{"compound": "Ir5Lu2B4", "space_group": "Fmmm", "method": "DFT-r2SCAN", "volume per atom [Å^3/atom]": 13.5}
{"compound": "HfCoCsI7", "space_group": "R3m", "method": "DFT-PBE", "volume per atom [Å^3/atom]": 43.8}
{"compound": "RbF", "space_group": "P63/mmc", "observed": "RbF (Fm-3m): volume 22.43 Å³/atom (diffraction)", "method": "DFT-r2SCAN", "volume per atom [Å^3/atom]": 22.3}
{"compound": "Mg2Sc6H11", "space_group": "R3m", "system": "without spin polarization", "method": "DFT-r2SCAN", "volume per atom [Å^3/atom]": 11.1}
{"compound": "Dy2AuCd2Ge3", "space_group": "P63/mmc", "method": "DFT-r2SCAN", "volume per atom [Å^3/atom]": 22.2}
{"compound": "ZrFe2Si2", "space_group": "Pbcm", "method": "DFT-r2SCAN", "volume per atom [Å^3/atom]": 13.5}
{"compound": "Be2SO4F2", "space_group": "Fdd2", "method": "DFT-r2SCAN", "volume per atom [Å^3/atom]": 11.8}
{"compound": "BiLuCsF7", "space_group": "P1", "system": "without spin polarization", "method": "DFT-r2SCAN", "volume per atom [Å^3/atom]": 17.8}